Calculated properties

crystal, symmetry, system, method, result, experimental value
rutile ruthenium(IV) oxide, -, under biaxial strain of -1.5% in the (001) plane, r2SCAN, cell length a 4.413 Å; cell parameter along the c axis 3.140 Å; calculated density 7.227 g cm⁻³; mean distance to the closest neighbouring atom 1.915 Å; minimum first-shell distance around Ru 1.915 Å; d_max from Ru to its first coordination shell 1.980 Å, "unstrained RuO2 (tetragonal, P42/mnm): a = 4.51, c = 3.11 Å, density = 6970 kg/m³ (298 K)"
Mg3Hg2ZnTe6, P3m1, -, r2SCAN, cell volume per atom 33.5 Å3/atom, -
BaPdGe3, I4mm, at 2 GPa, SCAN, theoretical energy gap 0.00 eV, -
strontium zinc oxide (SrZnO2), R-3m, under biaxial strain of +1% in the (10-10) plane, r2SCAN, cell volume per atom 18.9 Å3/atom, unstrained SrZnO2 (Pnma): volume = 13.90 Å³/atom (diffraction)
MnCrAlB2, C2/m, -, optB88-vdW+SOC, "near-Fermi-level density of states (DOS, window half-width ≈ 0.4 eV) 0.452 states/eV per atom", -
LiCa2PO, P4/mmm, -, PBEsol+D3, C33 137.2 GPa; C44 55.16 GPa; VRH Poisson's ratio 0.182; longitudinal wave speed c_L in a polycrystal 7.640 km/s; polycrystalline transverse sound velocity 4.765 km/s; Debye temperature derived from elastic moduli 612.7 K, -
Ta2W4Ti, R-3m, -, SOGGA, cell volume per atom 16.1 Å3/atom, -
AgZn2InO4, I-42m, -2% uniaxial strain along [110], r2SCAN, strain averaged over the two transverse directions 0.721 %, -
ZrMo2SiC4, P3m1, -, TM, "near-Fermi-level density of states (DOS, window half-width ≈ 0.2 eV) 0.325 states/eV per atom", -
Al3B2P3As2, R3m, under biaxial strain of +1.5% in the (0001) plane, HSEsol, theoretical energy gap 1.23 eV, -
STO (SrTiO3), P2_1/m, -, r2SCAN, calculated density 3.711 g cm⁻³; mean distance to the closest neighbouring atom 1.956 Å; cell length a 5.824 Å; b 3.870 Å; cell parameter along the c axis 7.843 Å; cell angle beta (conventional cell) 111.7 degrees, "SrTiO3 (perovskite, cubic, Pm-3m): density = 5.116 g/cm³ (298 K, X-ray)"
MgZr2Au3, P4/mmm, -, PBEsol, "near-Fermi-level density of states (DOS, window half-width ≈ 0.2 eV) 0.684 states/eV per atom; free-carrier plasma energy averaged over all directions 6.158 eV; free-carrier plasma energy in the ab plane 6.913 eV; product of resistivity and electron mean free path, averaged over directions 8.477 10⁻¹⁶ Ω m²; basal-plane ρλ 6.665 10⁻¹⁶ Ω m²; ρ_0 × λ (∥ c) 18.57 10⁻¹⁶ Ω m²", -